Computed values

| Crystal | Space group | System | observed | Functional | Remark | Result |
|---|---|---|---|---|---|---|
| calcium magnesium phosphide Ca2MgP2 | Cmc2_1, orthorhombic | elements: metals | - | r2SCAN | - | energy of the cheapest swap of two unlike atoms 1.52 eV |
| brownmillerite Sr2In2O5 (010) | - | - | - | r2SCAN | with the H2O split | adsorption energy of H2O on a metal or metalloid ion -2.44 eV; adsorption energy of CO on a metal or metalloid ion less that of H2O 2.09 eV |
| SbSe2 | C2/m | - | - | the study of doping limits (r2SCAN+rVV10, against HSE06's band edges) | - | n-type doping limit below the conduction-band bottom 0.51 eV; p-type doping limit above the valence-band top -0.38 eV |
| intermetallic CaPd4Sn2 (211) | P4_2/mnm, tetragonal | - | - | r2SCAN | - | surface energy 1.0 J/m2 |
| Cu2 S3 Si1 Te1 Zn1 | P1, triclinic | - | - | r2SCAN+rVV10 | - | volume 20 Å³/atom |
| MgGa2GeN4 | Pmn21 | - | - | DD-r2SCANH with spin-orbit coupling | - | excess of the least direct gap over the band gap by DD-r2SCANH 0.00 eV |
| hafnium zirconium nitride Hf3ZrN | Cm, monoclinic | nitrogen self-interstitial | - | r2SCAN | - | binding energy of one added N atom 3.89 eV; volume that one added N atom takes up 0.2 Å³; change of the cell's net moment with one N atom added 0.00 μB |
| Ba2MgUO6 | Fm-3m | - | - | r2SCAN | - | electronic permittivity behind the polarons 4.07; static permittivity behind the polarons 18.3; mean energy of the longitudinal polar phonons 52 meV |
| Ti10VBi5 | I422 | - | - | r2SCAN | - | density 8.41 g/cm³; cohesive energy 4.12 eV/atom; states at Fermi level 0.73 per eV per atom |
| AgHg2GaS4 | I-42m | - | - | r2SCAN | - | energy of formation -0.4 eV/atom |
| In6 O12 Te1 (0001) | R-3, rhombohedral | - | - | r2SCAN | - | semilocal electron affinity 5.48 eV; semilocal ionisation energy 7.39 eV |
| scandium technetium silicide Sc2Tc3Si4 | P2_1/c, monoclinic | helium interstitial | - | r2SCAN | in a cell of 18 atoms | binding energy of one added He atom -2.43 eV; volume that one added He atom takes up 5.9 Å³ |
| intermetallic HgPb3 | P4/mmm, tetragonal | - | - | r2SCAN+rVV10 | - | bulk modulus 49 GPa |
| La11CuIn8Ga12O48 | P1 | - | - | r2SCANh | - | computed band gap 1.6 eV |
| dysprosium scandium telluride DyScTe | P4/nmm, tetragonal | - | - | r2SCAN | 4f moments left out; the magnetic order is undecided | largest atomic moment 0.48 μB; magnetisation 0.00 T; size of the spin polarisation at Fermi level 0.00 %; lead of parallel spins over the best other order -2 meV per magnetic atom |
| Fe2CoGa4 | C2/m | - | - | r2SCAN | - | energy of formation 0.0 eV/atom |
| lutetium aluminum chromium oxide Lu17Al6CrO36 | P1, triclinic | (101) facet | - | r2SCAN | may be polar | surface energy 1.8 J/m2 |
| CaCrO4 | I41/a | - | CaCrO4 (I41/amd): volume = 13.89 Å³/atom (diffraction) | r2SCAN | - | volume 12 Å³/atom |
| intermetallic La5In2Bi2 | Cmce, orthorhombic | - | - | r2SCAN | - | energy of formation -0.9 eV/atom |
| cerium boride CeB4 | P4/mbm, tetragonal | - | - | r2SCAN | - | energy of formation -0.7 eV/atom |
| As1 In1 Te2 | R-3m, rhombohedral | - | - | r2SCAN+rVV10 | - | energy of formation -0.1 eV/atom |
| CaNi5 | P6/mmm | (20-21) surface, no spin | - | r2SCAN | - | surface energy 1.9 J/m2 |
| CaY2O4 | Pnma | carriers: both | - | HSE06 with spin-orbit coupling where it matters, averaged at 300 K, over all directions | - | mean hole mass in HSE06 2.98 mₑ |
| Bi3SnS6 | Cmc21 | (110) surface | - | r2SCAN+rVV10 | perhaps lowered by a distortion | surface energy 0.4 J/m2 |